Crystal; Space group; System; observed; Method; Remark; Result
ZnInAl2As3Se; R3m; -; -; HSE06 hybrid DFT; -; formation energy -0.6 eV/atom
CsScP2S6; P312; -; -; r2SCAN+rVV10; -; net magnetic moment 0.0 μB/atom
alpha-GeTe; R3m; (01-12) surface; -; r2SCAN+rVV10; -; surface energy 0.4 J/m2
YScTe6; Amm2; -; -; r2SCAN+rVV10; -; volume 29 Å³/atom
YPdGeSi (1 1 1) surface; Cmcm; -; -; r2SCAN+rVV10; perhaps lowered by a distortion; surface energy 1.3 J/m2
TaS (21-31) surface; P-6m2; -; -; r2SCAN meta-GGA; -; surface energy 0.7 J/m2
BeGa4S7; Imm2; -; -; r2SCAN meta-GGA; -; net magnetic moment 0.0 μB/atom
LuBiCl6; C2; -; -; GGA-PBEsol; -; "density 3.82 g/cm³; energy above competing phases -1 meV/atom"
RuAl2; I4/mmm; temperature: 300; -; Boltzmann equation in PET-MAD, on a structure that the potential relaxed and DFT didn't; -; "mean width of the phonons, as a share of their frequency, at 300 K by the Boltzmann equation in a learned potential 0.68 %; share of the lattice thermal conductivity that is tunnelling between modes at 300 K by the Boltzmann equation in a learned potential 0.49 %; share of the heat-carrying phonons' scattering that is by four-phonon collisions at 300 K by the Boltzmann equation in a learned potential 5.8 %; free path beyond which half of the heat is carried at 300 K by the Boltzmann equation in a learned potential 23.4 nm"
YZrN2; Fd-3m; -; -; r2SCAN meta-GGA; -; formation energy -2.0 eV/atom
AgCu2VSe4; P-42m; -; -; r2SCAN meta-GGA; -; volume 24 Å³/atom
InGa4AlN6; Pmm2; -; -; r2SCAN meta-GGA; -; "shear modulus 101 GPa; Young's modulus 257 GPa"
ScRh2Ga9; I4/m; -; -; r2SCAN meta-GGA; -; volume 17 Å³/atom
Sc5O4; P-3m1; -; -; r2SCAN meta-GGA; -; "shear modulus 92 GPa; Young's modulus 231 GPa"
Zr2NbB6; P6/mmm; -; -; r2SCAN meta-GGA; -; formation energy -1.0 eV/atom
Cu4AlSi (1 0 -3) surface; P2_1/m; -; -; r2SCAN meta-GGA; -; surface energy 1.1 J/m2
Co2Be9B; R3m; -; -; r2SCAN meta-GGA; -; formation energy -0.2 eV/atom
GdYN2; R-3m; -; -; HSE06 hybrid DFT; -; theoretical band gap 0.5 eV
TlBO2; R-3c; -; -; r2SCAN meta-GGA; -; net magnetic moment 0.0 μB/atom
BiSb3Te6; C2/m; -; Bi0.5Sb1.5Te3 (alloy, R-3m): thermal conductivity 0.7 W/(m K) (single crystal, in the basal plane, 298 K, lattice part, p-type), thermal conductivity 0.9 W/(m K) (along c, 298 K); r2SCAN+rVV10; -; "lattice thermal conductivity along a at 300 K by the Boltzmann equation in r2SCAN 1.56 W/(m K); lattice thermal conductivity along b at 300 K by the Boltzmann equation in r2SCAN 1.53 W/(m K); lattice thermal conductivity along c at 300 K by the Boltzmann equation in r2SCAN 0.54 W/(m K); free path beyond which half of the heat is carried at 300 K by the Boltzmann equation in r2SCAN 28.2 nm; mean lattice thermal conductivity with one isotope of each element at 300 K by the Boltzmann equation in r2SCAN 1.19 W/(m K); share of the heat-carrying phonons' scattering that is by four-phonon collisions at 300 K by the Boltzmann equation in r2SCAN 7.0 %"
RbNbO2; Pma2; -; -; r2SCAN+rVV10; -; theoretical band gap 0.0 eV
Ni2CrMoO8; Amm2; -; -; r2SCAN meta-GGA; -; "density 4.58 g/cm³; energy above competing phases 11 meV/atom; cohesive energy 5.16 eV/atom"
Li5SbO5; C2/m; -; volume 9.64 Å³/atom (diffraction); PBE0; -; volume 10 Å³/atom
NaCuIn2Te4; I-42m; -; -; r2SCAN meta-GGA; -; electronic permittivity by r2SCAN 9.28
Ti2BS (10-17) surface; R-3m; -; -; GGA-PBEsol; -; work function 4.3 eV
BaTaNbSe4; Pbcm; temperature: 600, bands: hse06, carriers: holes, doping: 19; -; strained cells' levels (r2SCAN, without spin-orbit coupling); -; holes' deformation potential 2.4 eV
CuCd3AlTe5; C222_1; -; -; r2SCAN+rVV10; -; "density 5.64 g/cm³; energy above competing phases 14 meV/atom; cohesive energy 2.89 eV/atom"
In3Se4; P1; -; -; HSE06 hybrid DFT; -; theoretical least direct gap 1.38 eV
CoMn4N5; I4/m; -; -; r2SCAN meta-GGA; -; net magnetic moment 0.0 μB/atom
Nd2SbO; P4/nmm; (110) surface; -; r2SCAN meta-GGA; -; work function 2.3 eV
Mg12HfV4O18; P2/m; -; -; r2SCANh; -; net magnetic moment 0.0 μB/atom
Ti3Sb (1 0 0) surface; Pm-3n; -; -; r2SCAN meta-GGA; -; work function 3.4 eV